Ta₂Co (I4/mcm) / SCAN / average DOS within approximately ±0.2 eV of the Fermi level: 0.869 states/eV per atom
Rh₇Ag (Fm3̄m), (001) in-plane biaxial strain of +1.2% / PET-MAD-S 1.6 (machine-learned potential) / strain energy: 3.956 meV/atom / avg. in-plane stress (+ = tension): 3.723 GPa
SrCd5Bi4 (P-3m1) / vdW-DF / average DOS within approximately ±0.2 eV of the Fermi level: 0.269 states/eV per atom
WMoO6 (P3m1), P3m1 order with 67% unlike pairs / optB88-vdW (remark: doubtful: it includes the strain energy of another functional's geometry) / formation energy: -2.3 eV/atom
Pd2SiS6 (C2/m) / r2SCAN+D3(BJ) / ρ_calc: 4.259 g cm⁻³ / average nearest-neighbor distance ⟨dNN⟩: 2.327 angstrom / cell parameter a: 14.83 angstrom / cell length b: 3.398 angstrom / c lattice constant: 6.888 angstrom / lattice angle β of the conventional cell: 103.2 deg
Li₂MnSiSe₄ (I4̄2m), (001) in-plane biaxial strain of +0.75% / DFT (PBEsol) / magnetization M: 0.6 μB/atom
BaLaNiSbO₆ (Cm), at a pressure of 8 GPa / PBE0-1/3 / magnetization M: 0.2 μB/atom
Cd₄S₃Te (C2/m) / PET-OMat-S (machine-learned potential) / lowest zone-centre optic mode frequency (negative when imaginary): -36.32 cm^-1
Mn₂CoGa (P4/mmm) / r2SCAN+SOC / average DOS within approximately ±0.2 eV of the Fermi level: 0.311 states/eV per atom / largest local spin magnetic moment μ_spin: 3.293 μ_B / largest orbital moment magnitude on any atom: 0.054 μ_B
Fe₄CoPd₂Ni (I4/mmm), (001) in-plane biaxial strain of +1.2% / r2SCAN meta-GGA / magnetization M: 1.9 μB/atom
Sb₂Al₃PAs₄ (Imm2) / HSE06 hybrid DFT / computed band gap Eg: 0.0 eV
CrAg₃ (Pm3̄m) / DFT (PBEsol) / lowest zone-centre optic mode frequency (negative when imaginary): 116.5 cm^-1
LaF₃ (P6₃/m) / PET-OMat-S+D3(BJ) (machine-learned potential) / V/N: 16 Å³/atom [observed: LaF3 (P-3c1): volume = 13.69 Å³/atom (diffraction)]
Ta10Si6C (P-31m) / PET-OMat-S (machine-learned potential) / formation energy: -0.6 eV/atom
ZrTi2WC4 (C2/m) / r2SCAN meta-GGA / mean distance d_avg of the 6 nearest atoms from the Ti site: 2.194 angstrom
Y₂Au₃Si (Pmm2), (100) in-plane biaxial strain of +1.5% / TPSS / average DOS within approximately ±0.2 eV of the Fermi level: 0.473 states/eV per atom
Fe₄Ti₃Si (Im3̄m), at a pressure of 15 GPa / PBEsol+DMFT / highest long-lived on-site d-electron moment in the paramagnetic (PM) phase: 0.054 μ_B / largest instantaneous d-electron local moment: 1.613 μ_B / effective mass enhancement: 1.249
Zn₂P₂O₇ (P2₁/c) / DFT (PBEsol) / computed band gap Eg: 3.9 eV
AgGaTeS (I2₁2₁2₁) / DFT (PBEsol) / formation energy: -0.3 eV/atom
Ge2Sb2Se5 (P-3m1), P-3m1 order with 43% unlike pairs / MACE-MPA-0 (machine-learned potential) (remark: doubtful: it includes the strain energy of another functional's geometry) / formation energy: -0.2 eV/atom
Y₄SnAsS₂ (P2/m), with the lattice vectors of Y₄SnSbS₂ / r2SCAN meta-GGA / average nearest-neighbor distance ⟨dNN⟩: 2.925 angstrom / mean distance d_avg of the 6 nearest atoms from the As site: 2.934 angstrom
RhNiPt₂Al₄ (Imm2), ε_[010] = -1.6%, uniaxial / HSE06 hybrid DFT / computed band gap Eg: 0.0 eV
CrPt₂In (P4/mmm) / r2SCAN meta-GGA / V/N: 16 Å³/atom
Hf5Cd4Al (P4/mmm), +0.5% biaxial strain in the (001) plane / HISS / computed band gap Eg: 0.0 eV
Zn₃Hg₂SeTe₄ (R3m) / Stillinger-Weber (force field) (remark: without LO-TO splitting) / maximum zone-center phonon frequency (no LO-TO splitting): 294 cm^-1
AgMnTiS₄ (Imma), (001) in-plane biaxial strain of +3% / DFT (PBEsol) / V/N: 19 Å³/atom
Zr₃TiC₂Sn₂ (P3m1), ε_[112̄0] = +1.2%, uniaxial / PBEsol+DMFT / highest long-lived on-site d-electron moment in the paramagnetic (PM) phase: 0.072 μ_B / largest instantaneous d-electron local moment: 1.561 μ_B / effective mass enhancement: 1.038
HfCo₃B₂ (P6/mmm), with the lattice vectors of VCo₃B₂ / r2SCAN+rVV10 / magnetization M: 0.0 μB/atom
In₂NP (R3m), at a pressure of 8 GPa / PET-MAD-S 1.6 (machine-learned potential) / V/N: 19 Å³/atom
La₃CuTiSe₇ (P6₃) / r2SCANh / computed minimum direct band gap: 2.277 eV
4H-SnS2 (P63mc), at 4 GPa / TASK / median optical excitation energy: 6.712 eV
Ta₃CdN (Cmcm) / MACE-MPA-0 (machine-learned potential) / lowest zone-centre optic mode frequency (negative when imaginary): 40.90 cm^-1